Calculations on L12 Fe3Ni with WC (remark: doubtful: it includes the strain energy of another functional's geometry) yield an E_form of 0.1 eV/atom.
With GGA-PBE, we obtain for ordered W0.5Mo0.5O3 (Pmc21, no. 26) an average electron effective mass of 0.79 m0.
Calculations on the (110) surface of Ta2Nb4C3 (C2/m) (8.9 Å film) with DFT-LDA yield a work function φ of 3.9 eV.
Calculations on Ba2 I2 O1 (Ibam, no. 72) with DFT-LDA yield a unit-cell parameter a of 7.241 Å, a cell parameter along the b axis of 13.72 Å and a c-axis lattice parameter of 6.651 Å. Measurements on Ba2 I2 O1 (Ibam) find a = 7.472 Å (single crystal, 173 K, single-crystal X-ray diffraction, on the paper's own axes).
Calculations on a K_Ag center in silver tetrafluoroaurate (AgAuF4) (Fmmm, no. 69) (substitution level 1/4) with DFT-LDA yield a substitution energy E_sub of -4.4 eV.
With DFT-LDA, we obtain for a 2D slab of Ga4 In2 S3 Se3 (Cm, no. 8) (1-layer) (remark: doubtful) an EA of 4.5 eV.
With SevenNet-l3i5 (machine-learned potential), we obtain for ordered Mg0.8Zn0.2O (Immm, no. 71) a lowest optical phonon frequency at Γ (imaginary shown as negative) of 130.5 1/cm.
Calculations on Ga1 Li2 Rh1 (F-43m, no. 216) with GGA-PBEsol yield a cell volume per atom of 13 Å3/atom. Experiment gives it a volume of 13.72 Å³/atom (diffraction).